NbC, slab model of the (0001) surface, t ≈ 9 Å, outermost Nb atoms replaced with Al by PBEsol -> vacuum work function 5.00 eV
Bi, slab model of the (11-20) surface, thickness ≈ 12 Å by PBE -> vacuum work function 4.24 eV
orthorhombic VW2Si6 (001) surface (Immm), 19.0 Å slab by PBE -> vacuum work function 4.89 eV
rhombohedral TiNbCN (11-20) surface (R3m), 9.3 Å slab by vdW-DF-C09 -> vacuum work function 3.56 eV
MnP-type NiSi (100) surface, 10.2 Å slab by PBE -> vacuum work function 4.67 eV; vs measured: NiSi (Pnma): work function 4.84 eV
orthorhombic ordered W0.5Mo0.5N (100) surface (Imm2), 7.1 Å slab by PBEsol -> vacuum work function 4.49 eV
orthorhombic PdPtSi2 (100) surface (Pmn21), 3.6 Å slab by PBE -> vacuum work function 4.93 eV
Na3As-type Rb3As (0001) surface (P63/mmc), 16.3 Å slab by PBE (remark: doubtful) -> vacuum work function 1.98 eV
trigonal VSe2 (P-3m1), nanosheet, thickness of 4 layers by PBE+D3(BJ) (remark: not the ground state) -> vacuum work function 5.02 eV; vs measured: VSe2 (P-3m1): work function 5 eV (film, 1 layer, 300 K, synchrotron photoemission)
FeB-type ZrGe (001) surface, 10.8 Å slab by LDA -> vacuum work function 4.14 eV
CuInAl, slab model of the (110) surface, t ≈ 9 Å, outermost In atoms replaced with Mg by LDA -> vacuum work function 3.99 eV
Al2PAs (R-3m), (11-20) surface, 5.5 Å film by PBE -> vacuum work function 4.67 eV
trigonal In3AsSb2 (11-20) surface (P-3m1), 4.1 Å slab by r²SCAN -> vacuum work function 4.27 eV
orthorhombic Ta2NbSi6 (001) surface (C222), 19.7 Å slab by WC -> vacuum work function 4.25 eV
La2PtAu (Amm2), (010) surface, 5.9 Å film by optB88-vdW -> vacuum work function 2.61 eV
tetragonal CoNiSi4 (101) surface (P4/mmm), 9.2 Å slab by PBEsol -> vacuum work function 5.07 eV
monoclinic CoNiGeSi (001) surface (P21), 13.8 Å slab by PBE -> vacuum work function 4.48 eV
cubic NiSi2 (110) surface (Fm-3m), 9.6 Å slab by PBE -> vacuum work function 4.76 eV; vs measured: NiSi2 (Fm-3m): work function 5.03 eV
1T-LiTiS2 (P-3m1), (10-10) surface, 5.9 Å film by PBEsol -> vacuum work function 4.70 eV
AsSbSTe2, S_As[0] in a sheet, 35-atom simulation cell, biaxially strained in-plane by +1.5% by PBE+D3(BJ) (remark: doubtful) -> vacuum work function 5.82 eV
orthorhombic PtSn4 (001) surface (Ccce), 6.4 Å slab by rev-vdW-DF2 -> vacuum work function 4.31 eV; vs measured: PtSn4 (orthorhombic PtSn4, Ccce): work function 4.7 eV (film, (010) face, photoemission secondary electron cut-off)
trigonal Pb3Ge2Si (11-20) surface (P3m1), 6.8 Å slab by PW91 -> vacuum work function 4.07 eV
orthorhombic FeCoNi2B2 (110) surface (Fmm2), 3.6 Å slab by PBE -> vacuum work function 4.50 eV
orthorhombic WGeSi (001) surface (Cmcm), 4.6 Å slab by PBE -> vacuum work function 4.93 eV